hexagonal GeMn3 [P63/mmc, No. 194] by PBE -> maximum site-projected spin moment 1.621 μ_B [measured: ordered moment 2.2 μB (for Mn, give or take 0.1, at 10 K, by polarised neutron diffraction, on a single crystal)]
monoclinic Ge3Pt6Si [C2/m, No. 12] by PBE -> heat of formation -0.46 eV/atom
beta-HgS(110) [F-43m, No. 216], film thickness 8.3 Å by r2SCAN+rVV10 -> conduction band minimum below the vacuum level 4.81 eV
trigonal GaIn2P3 [P3m1, No. 156], Ge(In) center (site 2 of 2), substituted fraction x = 1/8 by LDA -> theoretical widest gap in the density of states around EF 0.504 eV, theoretical electronic gap between occupied and empty levels 0.000 eV
trigonal MgO2Zn [P3m1, No. 156] by PBE -> V/N 12.3 Å³ per atom
α-quartz O2Si, V(O)⁰ center, 27-atom cell, O-rich growth conditions by MACE-MPA-0 (machine-learned potential) -> ΔEf 6.00 eV
SnSiO4 [P-421m], (100) surface, 9.1 Å film by HSE06+D3(BJ)-ATM -> theoretical band gap 3.61 eV
ZrV2 [I41/amd], Hf substituting for Zr, under -1.2% of biaxial strain in the (001) plane, 1 in 8 by LDA (remark: doubtful: it includes the strain energy of another functional's geometry) -> energy of substitution -0.06 eV